DFT results

Q: What does r²SCAN+rVV10 give for Zn3MgS4 in No. 215?
A: The V/N is 20.1 Å^3/atom.

Q: What does r2SCAN meta-GGA give for Ni7Fe5(112) surface in No. 123?
A: The surface energy per unit area is 2.48 J/m^2.

Q: What does r2SCAN meta-GGA give for GaZn3La in No. 107?
A: The V/N is 19.4 Å^3/atom.

Task: estimate the r2SCAN meta-GGA result for antiperovskite AuRb3O.
Answer: calculated density 4.66 g/cm³, energy above the convex hull of competing phases 20 meV/atom and atomisation energy per atom 2.45 eV/atom

Task: estimate the r2SCAN meta-GGA result for the (111) surface of BaPd2Sb2 in P4/nmm.
Answer: surface energy per unit area 0.68 J/m^2

Q: What does AFQMC on the volume (with the RPA's size correction) give for LiNbO3-type TiMgO3 in No. 161?
A: The bulk modulus from auxiliary-field quantum Monte Carlo is 173.8 GPa, the V_0 (AFQMC) is 10.17 Å^3/atom and the relative AFQMC correction to the equilibrium volume is -0.2 %.
Experimentally, TiMgO3 (R-3) has a bulk modulus of 161 GPa (single crystal, high-pressure single-crystal X-ray diffraction) and a volume of 10.25 Å³/atom (diffraction).

Q: What does r2SCAN meta-GGA give for LaCa3H8 in No. 221?
A: The V/N is 13.7 Å^3/atom.

Q: What does r²SCAN+DMFT at 600 K give for IrBa2N2 in No. 139?
A: The spectral weight on magnetic ions normalised to the total at the poorer edge of the DMFT energy gap, assigned 0 if there is no gap or a broad band sets it is 0.00 %.

Task: estimate the r²SCAN, under hydrostatic pressure result for Ga2GeSe in No. 122.
Answer: bulk modulus under hydrostatic pressure 59.7 GPa

Q: What does diffusion Monte Carlo on cohesion (with LDA's fixed nodes) give for Si2N3H in No. 36?
A: The DMC cohesive energy is 5.48 eV/atom.

Task: estimate the r²SCAN+rVV10 result for Be3(PO4)2·2H2O in No. 15.
Answer: bulk modulus B 55 GPa

Q: What does r²SCAN+rVV10 give for CuI2O6 in No. 11?
A: The bulk modulus B is 43 GPa.